Crystal & Space group & Case & Method & Remark & Result & experimental value \\
\hline
Rb2K2AgAuP2 & Pm & +1.5% biaxial strain in the (010) plane, other dimensions held & HSE06 & - & mean nearest-neighbor separation 2.945 Å; minimum first-shell coordination distance d_min of Ag 2.453 Å; largest Ag–ligand distance in the first coordination shell 2.461 Å & - \\
La₅P₄Sb & R-3m & - & HSE06 & - & computed VBM–CBM gap 0.00 eV & - \\
TiZrW2C4 & P2/m & - & RPA@r2SCAN & - & formation energy -0.48 eV/atom & - \\
Cu₂HgSnSe₂S₂ & Fmm2 & +1.6% biaxial strain parallel to (001) & PBEsol & - & energy relative to the unstrained structure 2.174 meV/atom; average of the two in-plane principal stresses (tension taken as positive) 1.008 GPa & - \\
La-Ni-Ag compound LaNi₄Ag & F-43m & - & OFR2 & - & formation energy -0.19 eV/atom & - \\
Re₂MoSe₂Te₄ & P3m1 & - & TASK & - & electronic density of states near the Fermi level (within about 0.2 eV) 0.329 states/eV per atom; near-EF spin polarization 78.80 %; maximum local spin moment 1.194 μB & - \\
calcium zinc oxide CaZn₂O₃ & Immm & external pressure of 15 GPa & r2SCAN & - & V/N 10.5 Å^3/atom & - \\
Ta-Co-Al compound TaCo₂Al₅ & I4/mmm & external pressure of 6 GPa & PBEsol+DMFT & - & largest lasting magnetic moment of any d shell in the paramagnetic regime 0.076 μB; instantaneous d-shell moment (maximum over sites) 1.290 μB; effective mass enhancement 1.271 & - \\
ZnPo & F-43m & - & B3LYP & - & V/N 33.6 Å^3/atom & volume = 31.39 Å³/atom (diffraction) \\
PbHg4S5 & I-4m2 & - & r2SCAN & - & V/N 27.9 Å^3/atom & - \\
Nb-Ru-Cu compound NbRuCu & I4mm & - & MACE-MPA-0 (machine-learned potential) & - & elastic stiffness coefficient c44 82.93 GPa; Hill-averaged Poisson ratio 0.333 & - \\
ZrSe2 & R-3m & on the lattice of SnSe2 & rev-vdW-DF2 & - & G_VRH 15.33 GPa; E_Hill 38.66 GPa; elastic stiffness coefficient c11 93.27 GPa; elastic stiffness coefficient c12 16.47 GPa; elastic stiffness coefficient c13 7.91 GPa & - \\
titanium platinum boride Ti₃PtB₄ & Pmmm & - & PET-OMat-S (machine-learned potential) & - & lowest optical-branch frequency at the BZ center (negative for an imaginary mode) 134.9 cm-1 & - \\
BAl₃P₃As & P3m1 & - & mBEEF & - & mh* (harmonic average over directions) 0.365 m_e & - \\
V-Ni compound V₃Ni & Pm-3n & -3% uniaxial deformation along [111] & PET-OMAD-S (machine-learned potential) & - & V/N 12.1 Å^3/atom & - \\
Sc₄As₂PSe & P4/mmm & - & HISS & - & computed VBM–CBM gap 0.00 eV & - \\
V-Cu compound VCu₈ & I4/mmm & +1.5% uniaxial deformation along [001] & PBEsol & not the ground state & lattice parameter along the a axis 7.565 Å; cell length c 3.680 Å; theoretical density 8.820 g/cm³; mean nearest-neighbor separation 2.506 Å; minimum first-shell coordination distance d_min of Cu 2.495 Å; largest Cu–ligand distance in the first coordination shell 2.574 Å & - \\
Sm-Y-Co compound SmYCo & Immm & -0.5% biaxial strain parallel to (100) & MACE-MPA-0 (machine-learned potential) & - & V/N 25.0 Å^3/atom & - \\
Cs₂VI₅Br & I4mm & - & HSE06 & - & V/N 43.6 Å^3/atom & - \\
Ni-Au-Ag-In compound Ni₂AuAgIn₄ & P2/m & - & WC & - & V/N 19.4 Å^3/atom & - \\
WSeTe & P1 & - & LDA & doubtful: it includes the strain energy of another functional's geometry & formation energy -0.21 eV/atom & - \\
VHg & Pm-3m & - & LDA+SOC & not the ground state; doubtful: it includes the strain energy of another functional's geometry & structural energy difference relative to the P21/m form 217.9 meV/atom & - \\
In2MnZnF6 & Fm-3m & - & PBEsol & - & G_VRH 24.42 GPa; E_Hill 66.51 GPa; elastic stiffness coefficient c11 121.2 GPa; elastic stiffness coefficient c12 59.72 GPa; elastic stiffness coefficient c44 20.94 GPa; maximum local spin moment 4.524 μB & - \\
B2 RhAl & - & -1.5% biaxial strain parallel to (001) & r2SCAN & - & computed VBM–CBM gap 0.00 eV & - \\